First-principles data

Formula, Symmetry, System, Theory, Remark, Result, experimental value
InZn₂, P6₃/mmc, (101̄3) surface, r2SCAN meta-GGA, -, surface energy 0.43 J/m2, -
Co₂SnTeTi₂, I4̄2d, "(001) surface, treated as non-magnetic", r²SCAN+rVV10, -, surface energy 2.32 J/m2, -
MnF2, Pa-3, -, HSE06 hybrid DFT, -, "highest vibration at Γ, without the longitudinal shift, in HSE06 409 cm⁻¹; strength of the strongest infrared line in HSE06 295 km/mol per formula unit; strength per volume of all the infrared lines in HSE06 21.32 km/mol per Å³; share of the strongest infrared line in the strength of all, in HSE06 38 %; frequency of the strongest infrared line in HSE06 264 cm⁻¹", "MnF2 (rutile, antiferromagnetic, P42/mnm): highest zone-centre phonon = 480.5 cm⁻¹ (5 K, Raman scattering)"
FK₅Ni₂O₄, P4/ncc, -, r²SCAN+U, -, largest atomic moment 1.36 μB; magnetisation 0.00 T; lead of parallel spins over the best other order -4 meV per magnetic atom, -
NNd, R3m, (022̄1) surface, r²SCAN+rVV10, -, surface energy 1.67 J/m2, -
β-MnS, -, (211) surface, r2SCAN meta-GGA, -, surface energy 0.86 J/m2, -
Al₂BeO₆Si, P2₁/c, -, r2SCAN meta-GGA, -, density 3.64 g/cm³; energy above competing phases 48 meV/atom; cohesive energy 6.39 eV/atom, -
ordered Hf₀.₅Ti₀.₅SnO₃, R3, -, HSE06 hybrid DFT, -, calculated least direct gap 3.26 eV; calculated band gap with spin-orbit coupling 2.78 eV; density 5.06 g/cm³; energy above competing phases 64 meV/atom, -
GeSc₅Te₄, I4/m, -, "Eliashberg theory (on r²SCAN's linear response, with PBEsol's spin-orbit correction)", -, "Sommerfeld coefficient γ in r2SCAN, with any correction for spin-orbit coupling 21.53 mJ/(mol K²); superconducting temperature by anisotropic Eliashberg theory in r2SCAN, with any correction for spin-orbit coupling 0.1 K; electron-phonon coupling λ 0.34; superconducting temperature by isotropic Eliashberg theory 0.0 K; product of λ and the phonons' mean square energy in r2SCAN, with any correction for spin-orbit coupling 115 meV²; logarithmic mean energy of the phonons that couple in r2SCAN, with any correction for spin-orbit coupling 15.1 meV", -
BrCaFHg₃, P4/nmm, -, r2SCAN meta-GGA, -, shear modulus 10 GPa; Young's modulus 24 GPa, -
CdCs₄Te₃, P4₂/mnm, -, r²SCAN+rVV10, -, volume 47.6 Å³/atom, -
beta-O₇Si₂Y₂, C2/m, -, "r²SCAN, at 300 K with vibrations", -, volume at 300 K with vibrations by r2SCAN 13.11 Å³ per atom, "volume = 12.91 Å³/atom (100 K, diffraction)"
CrCuFKO₄, Pna2₁, -, r2SCAN meta-GGA, the magnetic order is undecided, magnetic moment 0.00 μB/atom, -
K2Ge2Se3, C2/m, (001) surface, r²SCAN+rVV10, -, surface energy 0.24 J/m2, -
Tb2Rh5P2, P4/mmm, -, r2SCAN meta-GGA, -, shear modulus 85 GPa; Young's modulus 217 GPa, -
Ho₆O₁₂Re, R3̄, (0001) surface, r2SCAN meta-GGA, -, surface energy 0.94 J/m2, -